Compound; Space group; Case; Method; Remark; Result; experimental value
BaSrInSbO6; #216; (3 1 1) face; DFT-r2SCAN; may be polar; surface energy per unit area 1.35 J/m²; -
Y5AgTe4; #87; -; r2SCAN+rVV10; -; "D_calc 6.19 g/cm³; formation energy with respect to competing phases 21 meV per atom; cohesive energy (E_coh) 4.80 eV per atom; density of states at the Fermi level 0.33 per eV per atom"; -
Cu2O (cuprous oxide); #224; -; DFT-r2SCAN; -; ΔH_f -0.49 eV per atom; formation enthalpy -168.6 kJ/mol, or -0.5825 eV/atom (cuprite, 298 K)
FeNiAs4; P21/c; -; DFT-r2SCAN; -; "D_calc 7.23 g/cm³; formation energy with respect to competing phases 18 meV per atom; cohesive energy (E_coh) 3.67 eV per atom; density of states at the Fermi level 0.16 per eV per atom"; Fe0.5Ni0.5As2 (alloy, loellingite, Pnnm): density 7.28 g/cm³
K2Pd2Sn; #166; (0001) face; RPBE; -; "energy of hydrogen adsorption with the revised Perdew–Burke–Ernzerhof (RPBE) functional -0.12 eV; energy of sulfur adsorption with the revised Perdew–Burke–Ernzerhof (RPBE) functional -1.391 eV; RPBE adsorption energy difference E_ads(H) − E_ads(S) 1.27 eV"; -
BiInO4; #109; -; DFT-HSE06; -; calculated smallest valence-to-conduction band separation at the same k-point 0.59 eV; -
La2ZnFeO6; C2/m; -; DFT-r2SCAN; -; volume per atom 12.0 Å³ per atom; -
GaAl2N3; #36; -; DFT-r2SCAN; -; ΔH_f -1.30 eV per atom; -
Ir2In3; #164; (11-20) face; RPA, on RPBE's structures; -; CO adsorption energy (RPA) -1.84 eV; -
Pd6Al; #166; (10-10) face; DFT-r2SCAN; -; work function 4.91 eV; -
Th3IrSe2; #12; -; DFT-r2SCAN; -; ΔH_f -1.59 eV per atom; -
Hg2SeS; P3m1; -; DFT-HSE06; -; calculated energy gap 0.00 eV; -
Pb2Bi2Po5; P-3m1; -; r2SCAN+rVV10; -; ΔH_f -0.24 eV per atom; -
Zr9O2N4; #165; (01-14) face; DFT-r2SCAN; -; work function 2.95 eV; -
ordered Hf0.5Zr0.5Se0.5S2.5; #6; (0 0 1) face; DFT-r2SCAN; -; surface energy per unit area 0.04 J/m²; -
CoNi3Si4; #11; (0 1 2) face; RPBE; -; energy of hydrogen adsorption with the revised Perdew–Burke–Ernzerhof (RPBE) functional -0.51 eV; -
CsNdS2; #194; -; DFT-r2SCAN; -; volume per atom 31.4 Å³ per atom; -
Ag2HgSnTe2S2; #1; -; r2SCAN+rVV10; -; volume per atom 28.4 Å³ per atom; -
BaPdS2; #63; -; r2SCANh; -; calculated energy gap 1.14 eV; -
CaAg2; #74; -; DFT-r2SCAN; -; volume per atom 23.0 Å³ per atom; volume 23.05 Å³/atom (diffraction)
alpha-Sr3(PO4)2; R-3m; -; r2SCAN for the defects, against the other code's G0W0 band edges; -; "Fermi-level limit for hole doping measured upward from the one-shot GW valence band top 2.02 eV; n-type doping limit below the G0W0 CBM 2.48 eV"; -
La5RuPb2; Pbam; (201) surface; r2SCAN+rVV10; -; surface energy per unit area 0.88 J/m²; -
Li3LaAs2; P-3m1; -; r2SCANh; -; "calculated smallest valence-to-conduction band separation at the same k-point 1.61 eV; calculated electronic band gap E_g with SOC included 1.08 eV; D_calc 4.45 g/cm³; formation energy with respect to competing phases -19 meV per atom"; -
CdHfN2; #156; -; DFT-HSE06; -; "calculated smallest valence-to-conduction band separation at the same k-point 2.16 eV; calculated electronic band gap E_g with SOC included 2.10 eV"; -